First-principles data

| Crystal | Symmetry | Case | Method | Remark | Result | expt. |
|---|---|---|---|---|---|---|
| cubic Rh7Al | #225 | Au_Rh center (next to 2 Al and 10 Rh), substituted fraction x = 1/28 | r²SCAN+SOC | doubtful | ΔE_sub 0.56 eV | - |
| monoclinic Sc5Pd4Si6 | #12 | - | DFT-PBEsol | - | near-Fermi-level density of states (DOS, window half-width ≈ 0.4 eV) 0.337 states/eV per atom | - |
| tetragonal diplatinum silicide | #139 | Re_Si center, substituted fraction x = 1/8 | DFT-PBEsol | - | length of lattice vector a 3.915 angstrom; lattice parameter c 6.118 angstrom; mean dopant–neighbour distance over the 8 closest atoms 2.581 angstrom; relative change in volume per atom 2.202 % | - |
| monoclinic Hf3GeO8 | #10 | V_Hf (q = 0) center (site 1 of 2), 24 atoms per supercell, pure elements as reference | DFT-PBEsol | - | formation enthalpy 16.91 eV | - |
| hexagonal SrRuGe3 (11-20) surface | #194 | 9.2-Å-thick slab | DFT (r2SCAN) | - | specific surface energy 1.05 J m⁻² | - |
| LaIrSn3 | I4mm | (100) surface, 4.8 Å film | r²SCAN+SOC | - | E_vac − EF 4.07 eV | - |
| MoCuAl2 | P4/mmm | In substituting for Al, 25% In | hybrid DFT (HSE06) | - | near-Fermi-level density of states (DOS, window half-width ≈ 0.4 eV) 0.256 states/eV per atom; spin polarization around the Fermi energy 23.73 %; net μ_spin per cell 1.416 μB; largest atomic spin magnetic moment 0.653 μB | - |
| orthorhombic Ba3PtAs4 | #71 | V_Ba (q = 0) center (8-fold site), 40 atoms per supercell, pure elements as reference | vdW-DF-cx | doubtful: it includes the strain energy of another functional's geometry | formation enthalpy 3.75 eV | - |
| orthorhombic Zr3Hf2TiPd6 | #65 | - | DFT (r2SCAN) | - | cell volume per atom 18.0 Å³/atom | - |
| rhombohedral K3Au3As2 | #166 | - | hybrid DFT (HSE06) | - | ΔHf -0.54 eV atom⁻¹ | - |
| rhombohedral ZnMoF6 (11-20) surface | #148 | 13.0-Å-thick slab | DFT (r2SCAN) | - | electron affinity (EA) 6.14 eV | - |
| Mo2AlN | P63/mmc | neutral Al-on-Mo antisite, 32-atom cell, from the pure elements | DFT (r2SCAN) | - | formation enthalpy -0.59 eV | - |
| orthorhombic BaCo2Ga5 (1 0 0) surface | #71 | 6.1-Å-thick slab | r²SCAN+rVV10 | - | computed band gap 0.00 eV | - |
| anti-bixbyite trimagnesium dinitride | - | Fe_Mg center, substituted fraction x = 1/24 | DD-r²SCANH | - | computed max. energy gap near EF 2.353 eV; computed energy gap between occupied and unoccupied states 2.353 eV; net μ_spin per cell 4 μB; largest atomic spin magnetic moment 3.518 μB | undoped Mg3N2 (Ia-3): band gap = 2.8 eV |
| Pr2Fe2O3Se2 | I4/mmm | - | DFT (r2SCAN) | - | magnetic moment per atom 1.33 μB per atom | - |
| orthorhombic MgHg3Se2Te2 | #35 | Hg_i (q = 0) center, cell size N_atoms = 32 | AM05 | - | computed energy gap between occupied and unoccupied states 0.023 eV | - |